Q: What does TASK give for CoCaOS [No. 36]?
A: The maximum site-projected spin moment is 2.442 Bohr magnetons.
In experiments on CoCaOS (P63mc), the ordered moment is 2.72 μB (for Co, 8 K, neutron powder diffraction).

Task: estimate the HSE06 result for ZnMn3S2Te2 [No. 160] (at the lattice parameters of Cd3ZnS2Te2).
Answer: maximum site-projected spin moment 4.662 Bohr magnetons

Q: What does r2SCAN give for Sr2MnO4 [I4/mmm] (+2.4% biaxial strain in the (100) plane, other dimensions held) (remark: not the ground state)?
A: The maximum site-projected spin moment is 2.597 Bohr magnetons, the total energy per atom referenced to zero strain is 14.22 meV/atom and the average in-plane stress (tensile positive) is 6.869 GPa.
Experimentally, unstrained Sr2MnO4 (K2NiF4 type, I4/mmm) has an ordered moment of 2.42 μB (for Mn, along c, neutron diffraction).

Task: estimate the HSE06 result for ZnRuBa2O6 [No. 225] (uniaxial strain ∥ [111]: +2%) (remark: not the ground state; doubtful: the cells may be in different spin or electronic states, so their differences needn't come from the stated change).
Answer: maximum site-projected spin moment 1.272 Bohr magnetons and stress along the uniaxial loading direction (positive for tension) 3.538 GPa

Q: What does vdW-DF2 give for Rb2V2Br5Cl [Amm2] (remark: not the ground state)?
A: The maximum site-projected spin moment is 2.627 Bohr magnetons.

Q: What does TM give for thortveitite-type Co2As2O7 (pressurized to 10 GPa)?
A: The maximum site-projected spin moment is 2.667 Bohr magnetons.

Q: What does r2SCAN give for GaMnInF6 [No. 149] ((0001) in-plane biaxial strain of +1.5%)?
A: The maximum site-projected spin moment is 4.451 Bohr magnetons, the total energy per atom referenced to zero strain is 2.089 meV/atom and the average in-plane stress (tensile positive) is 1.358 GPa.

Q: What does HSE06 give for EuOF [No. 166]?
A: The maximum site-projected spin moment is 5.964 Bohr magnetons.